DFT results

With PBE+D3(BJ), we obtain for MoSTe (P-3m1) a formation energy per atom of -0.59 eV atom⁻¹.
With DFT-r2SCAN, we obtain for Ga2NAs (P3m1) a density of states N(E) averaged over approximately EF ± 0.2 eV of 0.104 states/eV per atom.
With DFT-PBE, we obtain for a (0001)-oriented ilmenite zinc metastannate surface (d_slab = 9.5 Å) an electron affinity χ of 4.85 eV.
Calculations on Al3As2P (Cc) with DFT-PBEsol yield a calculated density of 3.284 g/cm^3, a ⟨dNN⟩ of 2.402 angstrom, an a-axis length of 6.869 angstrom, a lattice parameter b of 11.90 angstrom, a c of 6.868 angstrom and a cell angle beta (conventional cell) of 109.4 °.
Calculations on C-site B in Si2CGe (R3m) (substituted fraction x = 1/7) with DFT-PBE yield an a-axis length of 3.468 angstrom, a c of 17.96 angstrom, a mean dopant–neighbour distance over the 4 closest atoms of 2.083 angstrom and a relative change in volume per atom of 1.141 %.
Calculations on Zn3S2Se (P3m1) with HSE06@PBE yield a calculated largest energy gap near the Fermi level of 2.684 eV and a calculated energy gap between occupied and unoccupied states of 2.684 eV.
Calculations on a (100)-oriented TiNbSi2 surface (Immm) (d_slab = 5.4 Å) with DFT-PBEsol yield an E_vac − EF of 4.16 eV.
With PBE+D3(BJ), we obtain for a sheet of 6H-CdI2 (P-3m1) (4 layers) a calculated minimum direct band gap of 2.357 eV. Experimentally, CdI2 (P63mc) has a smallest direct gap of 3.8 eV (at an unstated temperature, by optical reflectivity, on a single crystal).
With DFT (LDA), we obtain for a neutral vacancy on the Hf sublattice in a sheet of hafnium diselenide (periodic cell with 36 atoms) an E_vac − EF of 6.31 eV.
Calculations on K8SeS3 (Pm-3m) with DFT-PBE yield a calculated density of 1.891 g/cm^3, a ⟨dNN⟩ of 3.255 angstrom, an a-axis length of 7.539 angstrom, a Se–neighbour distance averaged over the 8 closest atoms of 3.308 angstrom and a S–neighbour distance averaged over the 8 closest atoms of 3.250 angstrom.
Calculations on a (110)-oriented Au2PbP2 surface (Cmcm) (d_slab = 12.7 Å) with DFT (LDA) yield a calculated bandgap of 0.00 eV.
With DFT-PBE, we obtain for ordered PbTe0.25S0.75 (Pm-3m) a calculated bandgap of 0.22 eV.